HSE06 predicts that Zn2P2O7 (space group #15) has a calculated energy band gap of 6.01 eV.
HSE06 predicts that VCu3Te3S (space group #160) has a calculated minimum vertical gap between the valence and conduction bands of 1.51 eV.
r2SCAN, of the electrons alone predicts that AuNH3Br (space group #11) has a birefringence of 0.101 and a refractive index (RI) of 1.956.
r2SCAN+rVV10 gives Nb2InCS2 (space group #164) a density of 5.91 g/cm³, an energy above the lowest-energy combination of other phases of 37 meV/atom, a cohesive energy of 5.90 eV atom⁻¹ and a density of states at the Fermi level of 0.35 per eV per atom.
r2SCAN predicts that CsSi4Se10H3 (space group #146) has an electronic contribution to the dielectric constant of 3.96.
r2SCAN+rVV10 gives CsCl-type RbCl a static dielectric constant of 6.2. Measurements on RbCl (NaCl type, Fm-3m) find a static permittivity of 5.
r2SCAN+rVV10 gives BiCl (space group #12) an E_form of -0.79 eV atom⁻¹. When BiCl (phase not stated) is measured, the formation enthalpy is -31.2 kcal/mol (single crystal, 298 K).
r2SCAN predicts that Sn2Rb2O3 (space group #166) has a volume per atom of 23.3 Å3/atom. Measurements on it find a volume of 23.07 Å³/atom (diffraction).
r2SCAN+rVV10 gives half-Heusler PdMgSb an E_form of -0.65 eV atom⁻¹.
r2SCAN+rVV10 gives BaMnAsF (space group P4/nmm) a net magnetic moment μ of 0.00 μB per atom.
r2SCAN+rVV10 gives Li3B4 (space group #166) a density of 1.65 g/cm³, an energy above the lowest-energy combination of other phases of 143 meV/atom, a cohesive energy of 4.39 eV atom⁻¹ and a density of states at the Fermi level of 0.20 per eV per atom.
r2SCAN predicts that Sn2Ag3Sb (space group #194) has a net magnetic moment μ of 0.00 μB per atom.
HSE06 predicts that AlTeBr (space group P63mc) has a calculated energy band gap of 3.22 eV.
r2SCAN predicts that Rb3KPd2O4 (space group C2) has a density of 5.44 g/cm³, an energy above the lowest-energy combination of other phases of 4 meV/atom and a cohesive energy of 3.40 eV atom⁻¹.
r2SCAN predicts that AlNi2Lu2 (space group #71) has a volume per atom of 17.5 Å3/atom.
HSE06 predicts that Sn2CdSe3 (space group #164) has a calculated minimum vertical gap between the valence and conduction bands of 0.36 eV.